Computed values

With HSE06 hybrid DFT, we obtain for Zn8In8SbP7S8 (P1, No. 1) a calculated bandgap of 1.4 eV.

With r2SCANh, we obtain for Ag40TiSi7O32 (Cm, No. 8) a calculated bandgap of 1.6 eV.

With HSE06 hybrid DFT, we obtain for ordered Ga0.25Al1.75Ge2O7 (P1, No. 1) a calculated bandgap of 5.5 eV.

Calculations on Cs2Te2 (P63/mmc) with r2SCAN+rVV10 yield a calculated bandgap of 1.2 eV.

With HSE06 hybrid DFT, we obtain for HgSnSbAs (Cc) a calculated bandgap of 0.0 eV.

In experiments on Sr3AlSb3 (Cmce), the band gap is 0.7 eV. Calculations on Sr3AlSb3 (Cmce) with DD-r2SCANH with spin-orbit coupling yield a calculated bandgap of 1.1 eV.

With r2SCAN meta-GGA, we obtain for Y2PdAs2 (P63mc) a calculated bandgap of 0.0 eV.

As measured, CdSe (F-43m) has a band gap of 1.7 eV (zincblende, 300 K). Calculations on zinc-blende CdSe with r2SCAN+rVV10 yield a calculated bandgap of 1.0 eV.

Measurements on ZnMoO4 (P2/c) find an optical gap of 3.17 eV (at an unstated temperature, by optical absorption, on a powder of microcrystals). Calculations on ZnMoO4 (C2/m) with HSE06 hybrid DFT yield a calculated bandgap of 5.2 eV.

As measured, Ba3Lu4O9 (R3) has a band gap of 5.64 eV (powder, diffuse reflectance). With HSE06 hybrid DFT, we obtain for Ba3Lu4O9 (R32) a calculated bandgap of 4.7 eV.

Calculations on Ba2Ag2Te3 (C2/m, No. 12) with G0W0 with spin-orbit coupling yield a calculated bandgap of 2.1 eV.

Calculations on InSbS2 (P2_1/m, No. 11) with r2SCAN+rVV10 yield a calculated bandgap of 0.3 eV.

With r2SCAN meta-GGA, we obtain for Rb2Pd(IO3)6 (R-3, No. 148) a calculated bandgap of 2.3 eV.

With r2SCAN meta-GGA, we obtain for MnNi7 (Fm-3m, No. 225) a calculated bandgap of 0.0 eV.

With HSE06 hybrid DFT, we obtain for Sn2SiO6 (C2/c, No. 15) a calculated bandgap of 3.9 eV.

Calculations on CuPS (Pnma, No. 62) with HSE06 hybrid DFT yield a calculated bandgap of 0.6 eV.

With HSE06 hybrid DFT, we obtain for CaY2Te4 (P2/m) a calculated bandgap of 1.2 eV.

Calculations on Sc3ZnO (Cmcm, No. 63) with r2SCAN meta-GGA yield a calculated bandgap of 0.0 eV.

Calculations on Cu2HgSnTe4 (I-4, No. 82) with HSE06 hybrid DFT yield a calculated bandgap of 0.3 eV.

Calculations on Ag7Mg(P2O7)4 (C2, No. 5) with HSE06 hybrid DFT yield a calculated bandgap of 2.0 eV.

Calculations on Cu2CdGeTe2Se2 (C2, No. 5) with HSE06 hybrid DFT yield a calculated bandgap of 0.8 eV.

Calculations on Cs8Hg7TiH8F48 (Cm, No. 8) with r2SCAN meta-GGA yield a calculated bandgap of 0.6 eV.

Calculations on TaOI2 (C2/m, No. 12) with DD-r2SCANH with spin-orbit coupling yield a calculated bandgap of 2.0 eV.

Calculations on Na2GeTeO6 (R3, No. 146) with HSE06 hybrid DFT yield a calculated bandgap of 4.9 eV.